DFT results

YSc2N3 [Immm] / DFT-PBE / average volume per atom: 12.7 A^3/atom
NaI [Fm-3m] / DFT-PBE / average volume per atom: 34.8 A^3/atom [measured: volume = 33.90 Å³/atom (diffraction)]
ordered Hf0.5Zr0.5O2 [Pc], +2% uniaxial strain along [010] / DFT (LDA) / average volume per atom: 10.9 A^3/atom
high quartz (silicon(IV) oxide) / Tersoff (force field) / average volume per atom: 14.3 A^3/atom [measured: volume = 13.23 Å³/atom (diffraction)]
KYTi2O6 [P4/mmm], at 3 GPa / MACE-MPA-0 (machine-learned potential) / average volume per atom: 11.7 A^3/atom
Cs2RbYF6 [Fm-3m] / DFT-r2SCAN / average volume per atom: 22.4 A^3/atom [measured: volume = 22.29 Å³/atom (diffraction)]
ordered Ba0.5Sr0.5TiO3 [Fm-3m] / DFT-PBE / average volume per atom: 12.7 A^3/atom
MgCdHg2Te4 [Pmm2], -0.75% uniaxial strain along [001] / DFT-r2SCAN / average volume per atom: 35.0 A^3/atom
wurtzite AlN [P63mc], +2% biaxial strain in the (0001) plane / DFT-PBE / average volume per atom: 11.0 A^3/atom [measured: unstrained AlN (P63mc): volume = 10.43 Å³/atom (diffraction)]
ordered Sc0.5In0.5N [R-3m], at 6 GPa / DFT-PBEsol / average volume per atom: 11.5 A^3/atom
filled skutterudite EuOs4Sb12, +3% uniaxial strain along [111] / DFT-PBE / average volume per atom: 25.0 A^3/atom
Mg10TlIn [C2] / DFT-PBE / average volume per atom: 23.1 A^3/atom
InGa2As3 [I-4m2] / PET-OMAD-S (machine-learned potential) / average volume per atom: 24.5 A^3/atom
WC-type vanadium(III) nitride / DFT-PBE / average volume per atom: 8.6 A^3/atom [measured: VN (Fm-3m): volume = 8.77 Å³/atom (diffraction)]
FePtNi6 [Pmm2], +2% biaxial strain in the (010) plane / MACE-MPA-0 (machine-learned potential) / average volume per atom: 12.0 A^3/atom
Zr2PbSiO8 [I-4m2], +1.6% uniaxial strain along [001] / DFT-PBEsol / average volume per atom: 12.5 A^3/atom
HfZr2NbO8 [P-4m2] / DFT-PBEsol / average volume per atom: 10.8 A^3/atom
NbWGe2Si2 [Cm], +2% biaxial strain in the (001) plane / DFT-PBEsol / average volume per atom: 15.1 A^3/atom
ordered In0.25Ga0.25Al0.5N [P-42m] / DFT-PBE / average volume per atom: 12.1 A^3/atom
C [Fd-3m], at 2 GPa / PET-OMAD-S (machine-learned potential) / average volume per atom: 5.6 A^3/atom [measured: C (Fd-3m) at ambient pressure: volume = 5.67 Å³/atom (293 K, diffraction)]
Zr2Nb6C3N5 [P3m1] / DFT-PBE / average volume per atom: 11.7 A^3/atom
ordered AlP0.6As0.4 [I-4m2], -0.75% biaxial strain in the (110) plane / PET-OMat-S+D3(BJ) (machine-learned potential) / average volume per atom: 21.1 A^3/atom
ordered Sc0.375In0.25Al0.375N [C2/m] / DFT-PBEsol / average volume per atom: 10.6 A^3/atom
WMoN2 [P3m1], P3m1 order with 6% unlike pairs / DFT-PBE / average volume per atom: 10.2 A^3/atom